stannite CoCu2SiS4 (under 5 GPa) was studied in HSE, where its maximum local spin moment equals 2.388 Bohr magnetons.
Within GGA-PBE, Mn2CdSiO6 (P-3m1, trigonal) (remark: not the ground state) is found to have a maximum local spin moment of 3.590 Bohr magnetons.
AlMnBa2F9 (P21, monoclinic) was studied in r²SCAN, where its maximum local spin moment equals 4.590 Bohr magnetons.
Within GGA-PBE, kalininite (Cr2ZnS4) (-2.4% equibiaxial strain in (001), other strain components zero) is found to have a maximum local spin moment of 2.686 Bohr magnetons, a strain-induced change in total energy of 14.77 meV atom⁻¹ and an average in-plane normal stress (+ tensile, − compressive) of -5.313 GPa.
Within PBE+U, CoLi3As2O8 (P21/c, monoclinic) is found to have a maximum local spin moment of 1.960 Bohr magnetons.
CuCdO2 (Pmc21, orthorhombic) was studied in GGA-PBEsol, where its maximum local spin moment equals 0.554 Bohr magnetons.
PtRuCs4F12 (P-3m1, trigonal) was studied in r²SCAN, where its maximum local spin moment equals 1.199 Bohr magnetons.
Within PBE+U, Na6Ti2MnF18 (P-3m1) is found to have a maximum local spin moment of 2.990 Bohr magnetons.
Within PBE+U, NaCoPbO4 (Cmcm) is found to have a maximum local spin moment of 2.910 Bohr magnetons.
A sheet of GeCrTe3 was studied in revPBE, where its maximum local spin moment equals 3.562 Bohr magnetons.
Within GGA-PBE, Sn5MnTi5 (Immm, orthorhombic) is found to have a maximum local spin moment of 3.210 Bohr magnetons.
Within r²SCAN, LiScMn2O4 (P4/nmm) is found to have a maximum local spin moment of 4.360 Bohr magnetons.
Within optB88-vdW, V2CaBaO6 (P-6m2, hexagonal) is found to have a maximum local spin moment of 0.245 Bohr magnetons.
Co3Fe2O6 (Pnnm) was studied in r²SCAN, where its maximum local spin moment equals 3.910 Bohr magnetons.
Within r²SCAN, MnB4O7 (Pmn21, orthorhombic) is found to have a maximum local spin moment of 4.610 Bohr magnetons.
Within GGA-PBEsol, VNbO4 (Cmmm, orthorhombic) (biaxially strained by +2.25% in the (001) plane) (remark: not the ground state) is found to have a maximum local spin moment of 0.938 Bohr magnetons, a strain-induced change in total energy of 11.22 meV atom⁻¹ and an average in-plane normal stress (+ tensile, − compressive) of 7.278 GPa.
Within DFT-LDA, Ti2CoCu (P4/mmm) (remark: doubtful) is found to have a maximum local spin moment of 0.000 Bohr magnetons.
Within r²SCAN, calcite-type VBO3 (R-3c, rhombohedral) is found to have a maximum local spin moment of 1.892 Bohr magnetons.
Within GGA-PBE, FeRb4SbCl12 (P4/mmm, tetragonal) is found to have a maximum local spin moment of 3.878 Bohr magnetons.
Cr4Fe3CaO12 (Im-3, cubic) was studied in PBE+U, where its maximum local spin moment equals 4.260 Bohr magnetons.
CoCrCl6 (R3, rhombohedral) was studied in rev-vdW-DF2, where its maximum local spin moment equals 2.766 Bohr magnetons.
Within r²SCAN, CoLi3Na3O4 (P63mc, hexagonal) is found to have a maximum local spin moment of 2.510 Bohr magnetons.
NiBr2 (R-3m) (+2.4% biaxial strain in the (0001) plane) was studied in PBE+D3(BJ), where its maximum local spin moment equals 1.375 Bohr magnetons, its strain-induced change in total energy equals 7.922 meV atom⁻¹ and its average in-plane normal stress (+ tensile, − compressive) equals 2.293 GPa. When unstrained NiBr2 (R-3m) is measured, the ordered moment is 2 μB (for Ni).
Within PBE+U, CuNiNbO4 (P4122) is found to have a maximum local spin moment of 1.800 Bohr magnetons.
Pt4Co8Ge5 (I4/m, tetragonal) was studied in GGA-PBE, where its maximum local spin moment equals 0.700 Bohr magnetons.
A 2D sheet of CrOCl was studied in GGA-PBEsol, where its maximum local spin moment equals 2.391 Bohr magnetons.
CoAs2P2 (P21/c, monoclinic) was studied in GGA-PBE, where its maximum local spin moment equals 0.000 Bohr magnetons.
FeLi2BO4 (Pc, monoclinic) was studied in PBE+U, where its maximum local spin moment equals 4.220 Bohr magnetons.
Within PBE+U, RhGdSr3O6 (R-3c, rhombohedral) is found to have a maximum local spin moment of 6.840 Bohr magnetons.
MnCd2Te3 (Cm, monoclinic) (+2% axial strain in the [010] direction) was studied in GGA-PBEsol, where its maximum local spin moment equals 4.022 Bohr magnetons, its strain-induced change in total energy equals 1.506 meV atom⁻¹ and its applied uniaxial stress (σ > 0 for tension) equals 0.782 GPa.
Mn2GeMoO7 (Cm, monoclinic) (-3% equibiaxial strain in (001), other strain components zero) was studied in GGA-PBEsol, where its maximum local spin moment equals 4.231 Bohr magnetons and its average in-plane normal stress (+ tensile, − compressive) equals -8.861 GPa.
Cs2MnVF8 (P2/c) was studied in r²SCAN, where its maximum local spin moment equals 3.850 Bohr magnetons.